Calculated properties

Task: estimate the N12 result for lanthanum metal [I4/mmm].
Answer: cell volume per atom 36.8 Å³/atom
When La (Fm-3m) is measured, the volume is 37.30 Å³/atom (diffraction).

Q: What does HSE06 hybrid DFT give for Ba<sub>4</sub>Hf<sub>3</sub>TiO<sub>11</sub> [P4mm]?
A: The cell volume per atom is 14.9 Å³/atom.

Task: estimate the HISS result for SrCrSi<sub>4</sub>O<sub>10</sub> [P4/ncc].
Answer: cell volume per atom 13.5 Å³/atom
In the lab, SrCrSi4O10 (P4/ncc) shows a volume of 13.50 Å³/atom (diffraction).

Task: estimate the r²SCAN+D3(BJ) result for C<sub>2</sub>F<sub>3</sub>N [Cmc2<sub>1</sub>] (under 3 GPa).
Answer: cell volume per atom 11.8 Å³/atom

Task: estimate the r2SCAN meta-GGA result for SnSiSe [P4/nmm].
Answer: cell volume per atom 22.7 Å³/atom

Q: What does TM give for SrNi<sub>2</sub>O<sub>6</sub> [P-31m]?
A: The cell volume per atom is 12.3 Å³/atom.

Task: estimate the MACE-MPA-0 (machine-learned potential) result for VWMoMn [P4/nmm].
Answer: cell volume per atom 14.2 Å³/atom

Task: estimate the DFT (PBEsol) result for hexagonal diplutonium trioxide (+2.4% uniaxial strain parallel to [11-20]).
Answer: cell volume per atom 14.1 Å³/atom
When unstrained Pu2O3 (P-3m1) is measured, the volume is 15.10 Å³/atom (diffraction).